First-principles data

Calculations on fluorite-type CoSi2 (Fm-3m) (+1.6% biaxial strain in the (110) plane, other dimensions held) with PET-MAD-S 1.6 (machine-learned potential) (remark: without LO-TO splitting) yield a highest zone-center phonon of 291 cm-1. With DFT (PBEsol), we obtain for LiAgCl2 (R-3m) (remark: without LO-TO splitting) a highest zone-center phonon of 271 cm-1. With DFT (PBEsol), we obtain for FeSi2 (P4/mmm) (remark: without LO-TO splitting) a highest zone-center phonon of 554 cm-1. With DFT-LDA, we obtain for orthorhombic Hg2SSe (#38) (remark: without LO-TO splitting) a highest zone-center phonon of 212 cm-1. Calculations on rhombohedral Ga2Al2AsSb3 (#160) with PET-OMat-S (machine-learned potential) (remark: without LO-TO splitting) yield a highest zone-center phonon of 322 cm-1. Calculations on cubic KAgVF6 (#216) with PET-OMat-S (machine-learned potential) (remark: without LO-TO splitting) yield a highest zone-center phonon of 551 cm-1. Calculations on tetragonal Sr2HfPbO6 (#123) with MACE-MPA-0 (machine-learned potential) (remark: without LO-TO splitting) yield a highest zone-center phonon of 714 cm-1. With rigid-ion Morse (force field), we obtain for cuprite Cu2O (biaxially strained by +2.4% in the (001) plane) (remark: without LO-TO splitting) a highest zone-center phonon of 728 cm-1. When unstrained Cu2O (cuprite, Pn-3m) is measured, the highest zone-centre phonon is 605 cm⁻¹ (single crystal, infrared reflectance with Kramers-Kronig transformation). With DFT (PBE), we obtain for tetragonal RbI3 (#139) (remark: doubtful: it relaxed to a cell whose proportions differ from the given one's by over 8%; without LO-TO splitting) a highest zone-center phonon of 119 cm-1. Calculations on MoN2 (P63/mmc) with PET-OMat-S (machine-learned potential) (remark: without LO-TO splitting) yield a highest zone-center phonon of 1063 cm-1. With DFT (PBEsol), we obtain for hexagonal TiSiC2 (#186) (remark: without LO-TO splitting) a highest zone-center phonon of 791 cm-1. Calculations on tetragonal HfNbCr2Mo4 (#123) with SevenNet-0 (machine-learned potential) (remark: without LO-TO splitting) yield a highest zone-center phonon of 206 cm-1. Calculations on trigonal Al3P2As (#156) (biaxially strained by -3.6% in the (0001) plane) with DFT (PBEsol) (remark: without LO-TO splitting) yield a highest zone-center phonon of 453 cm-1. Calculations on a freestanding sheet of SnSSe (isotropic in-plane strain of -0.8%) with DFT (PBEsol) (remark: without LO-TO splitting) yield a highest zone-center phonon of 332 cm-1. With DFT (PBEsol), we obtain for a freestanding sheet of FeSe (isotropic in-plane strain of +0.8%) (remark: doubtful; without LO-TO splitting) a highest zone-center phonon of 342 cm-1. With PET-OMAD-S+D3(BJ) (machine-learned potential), we obtain for hexagonal SnSiC2 (#186) (biaxially strained by -2.4% in the (0001) plane) (remark: without LO-TO splitting) a highest zone-center phonon of 907 cm-1. Calculations on a freestanding sheet of MoSTe with PET-OMat-S (machine-learned potential) (remark: without LO-TO splitting) yield a highest zone-center phonon of 418 cm-1. With DFT (PBEsol), we obtain for cubic ZrP (#225) (external pressure of 5 GPa) (remark: without LO-TO splitting) a highest zone-center phonon of 354 cm-1. Calculations on SrZrAl8 (C2/m) with PET-OMat-S (machine-learned potential) (remark: without LO-TO splitting) yield a highest zone-center phonon of 337 cm-1. With DFT (PBEsol), we obtain for Ta2O5 (Cmmm) (remark: without LO-TO splitting) a highest zone-center phonon of 845 cm-1. With PET-MAD-S 1.6 (machine-learned potential), we obtain for a freestanding sheet of BN (remark: without LO-TO splitting) a highest zone-center phonon of 1231 cm-1. With r2SCAN meta-GGA, we obtain for Ga3AlP4 (P3m1) (remark: without LO-TO splitting) a highest zone-center phonon of 451 cm-1. With RPBE, we obtain for trigonal GaAlSb2 (#156) (remark: without LO-TO splitting) a highest zone-center phonon of 312 cm-1. With DFT (PBEsol), we obtain for hexagonal Li2Ag (#191) (remark: without LO-TO splitting) a highest zone-center phonon of 408 cm-1.